{"formula": "silver", "case": "under biaxial strain of -1.5% in the (111) plane", "measured": "unstrained Ag (Fm-3m): volume 16.87 Å³/atom (diffraction)", "xc": "EAM (force field)", "atomic volume [Å³ per atom]": 16.8}
{"formula": "Ca3SnPb2Te6", "sg": "C2/m", "xc": "DFT (PBEsol)", "remark": "doubtful", "relative permittivity εr (electronic contribution, averaged over directions)": 19.01, "directionally averaged long-wavelength refractive index": 4.360}
{"formula": "ScPdAg", "sg": "I4mm, No. 107", "xc": "PET-OMat-S (machine-learned potential)", "Voigt–Reuss–Hill shear modulus [GPa]": 31.30, "E_VRH [GPa]": 84.90, "C11 [GPa]": 117.4, "C12 [GPa]": 100.0, "C13 [GPa]": 76.86, "C33 [GPa]": 142.8}
{"formula": "Sc2GaCu3O6", "sg": "C2/m", "xc": "PET-MAD-S 1.6 (machine-learned potential)", "transverse wave speed cT in a polycrystalline solid [km/s]": 3.220, "elastic Debye temperature θD [K]": 468.7}
{"formula": "Cs4CuAg3Po4", "sg": "I-42m", "xc": "r2SCAN meta-GGA", "electron effective mass [m₀]": 0.13}
{"formula": "TiTaIr2", "sg": "Pm, No. 6", "xc": "DFT (PBEsol)", "electrical resistivity at 300 K [μΩ-cm]": 33.2}
{"formula": "Pb2SnSSe2", "sg": "P-3m1, No. 164", "case": "under biaxial strain of -1% in the (10-10) plane", "xc": "DFT (PBEsol)", "atomic volume [Å³ per atom]": 26.5}
{"formula": "beta-cristobalite SiO2", "sg": "I-42d", "case": "+1.6% biaxial strain in the (001) plane, other dimensions held", "measured": "unstrained SiO2 (quartz, P3121): band gap 9.3 eV (single crystal, 298 K, indirect)", "xc": "r2SCANh", "computed bandgap [eV]": 7.31}
{"formula": "Ga7PSb6", "sg": "I-4m2, No. 119", "xc": "OFR2", "remark": "doubtful: it includes the strain energy of another functional's geometry", "E_f [eV per atom]": -0.19}
{"formula": "Zn2SSe", "sg": "P3m1", "xc": "r2SCAN meta-GGA", "atomic volume [Å³ per atom]": 21.1}
{"formula": "In2Ga3P3O3", "sg": "Pmm2, No. 25", "xc": "MACE-MPA-0 (machine-learned potential)", "E_f [eV per atom]": -0.86}
{"formula": "Cd2BN2Cl", "sg": "C2/c, No. 15", "xc": "r2SCAN-L", "hole effective mass (harmonic mean over directions) [m₀]": 1.051}
{"formula": "Cu3Au-type Ni3In", "case": "uniaxial ε_[110] = +2%, ε⊥ = 0", "xc": "MACE-MPA-0 (machine-learned potential)", "frequency of the lowest Γ-point optical mode (negative values denote imaginary frequencies) [1/cm]": 105.8}
{"formula": "PdGeS4", "sg": "P2/m", "case": "at 4 GPa", "xc": "r2SCAN+rVV10", "remark": "without LO-TO splitting", "top zone-centre optical mode [1/cm]": 369}
{"formula": "Sr2SCl2", "sg": "R-3m, No. 166", "xc": "HSE06+D3(BJ)", "computed direct band gap [eV]": 5.230}
{"formula": "NbWAl", "sg": "I4mm, No. 107", "xc": "DFT-LDA", "computed bandgap [eV]": 0.00}
{"formula": "Ga5As4Sb", "sg": "R3m", "xc": "DFT (PBEsol)", "Voigt–Reuss–Hill shear modulus [GPa]": 38.22, "E_VRH [GPa]": 95.66, "C11 [GPa]": 119.9, "C12 [GPa]": 39.76, "C13 [GPa]": 31.66, "C33 [GPa]": 131.2}
{"formula": "ZrCu4ZnAl2", "sg": "P4/mmm, No. 123", "xc": "DFT (PBEsol)", "E_f [eV per atom]": -0.23}
{"formula": "RbPbTlBr6", "sg": "P312, No. 149", "case": "under biaxial strain of +1.5% in the (11-20) plane", "xc": "evGW0@r2SCAN", "computed bandgap [eV]": 3.65}
{"formula": "Sc2GaN3", "sg": "I4/mmm, No. 139", "xc": "HSE06 hybrid DFT", "computed bandgap [eV]": 1.51}
{"formula": "TaZrV2N4", "sg": "Pmm2", "xc": "optPBE-vdW", "density of states within about 0.2 eV of the Fermi energy [states/eV per atom]": 0.563}
{"formula": "AgZn2InO4", "sg": "I-42m, No. 121", "case": "uniaxial strain ∥ [110]: -2%", "xc": "HSE06 hybrid DFT", "atomic volume [Å³ per atom]": 13.8}
{"formula": "V6Sn2O", "sg": "P-3m1, No. 164", "xc": "DFT (PBEsol)", "density of states within about 0.2 eV of the Fermi energy [states/eV per atom]": 0.656, "Voigt–Reuss–Hill shear modulus [GPa]": 64.91, "E_VRH [GPa]": 173.0, "C11 [GPa]": 232.5, "C12 [GPa]": 130.8, "C13 [GPa]": 124.7}
{"formula": "LiScAuIn", "sg": "F-43m, No. 216", "xc": "DFT (PBEsol)", "remark": "doubtful", "relative permittivity εr (electronic contribution, averaged over directions)": 21.19, "average lattice thermal conductivity at room temperature [W/mK]": 6.000, "direction-averaged lattice contribution to the thermal conductivity at room temperature with every element isotopically pure [W/mK]": 6.047, "directionally averaged long-wavelength refractive index": 4.604}
{"formula": "aluminum arsenide", "measured": "volume 22.67 Å³/atom (diffraction)", "xc": "DFT-LDA", "atomic volume [Å³ per atom]": 22.4}
{"formula": "In3AlP4", "sg": "I-42m", "case": "-2.4% biaxial strain in the (100) plane", "xc": "DFT (PBEsol)", "frequency of the lowest Γ-point optical mode (negative values denote imaginary frequencies) [1/cm]": 68.48}
{"formula": "Zn3Cd2HgTe6", "sg": "P3m1, No. 156", "xc": "r2SCAN meta-GGA", "computed direct band gap [eV]": 0.773}
{"formula": "TiNbGaC", "sg": "P-6m2, No. 187", "xc": "r2SCAN meta-GGA", "a-axis lattice constant [Å]": 3.084, "cell parameter along the c axis [Å]": 13.54, "theoretical density [g/cm³]": 6.625, "nearest-neighbor distance averaged over all atoms [Å]": 2.305}
{"formula": "LuVN2", "sg": "P6_3/mmc, No. 194", "case": "constrained to the LuNbN2 lattice", "xc": "DFT (PBEsol)", "frequency of the lowest Γ-point optical mode (negative values denote imaginary frequencies) [1/cm]": 64.43}
{"formula": "YHfZn4", "sg": "P4/mmm, No. 123", "xc": "r2SCAN meta-GGA", "atomic volume [Å³ per atom]": 17.7}
{"formula": "MoAg8", "sg": "I4/mmm, No. 139", "xc": "DFT-LDA", "remark": "doubtful: the run may have ended in a false, metastable or unconverged electronic or spin state", "density of states within about 0.2 eV of the Fermi energy [states/eV per atom]": 0.948, "largest local spin magnetic moment μ_spin [Bohr magnetons]": 0.000}
{"formula": "ZrAuAl", "sg": "P6_3/mmc, No. 194", "case": "uniaxial strain ∥ [11-20]: -3%", "xc": "HSE06 hybrid DFT", "frequency of the lowest Γ-point optical mode (negative values denote imaginary frequencies) [1/cm]": -132.8}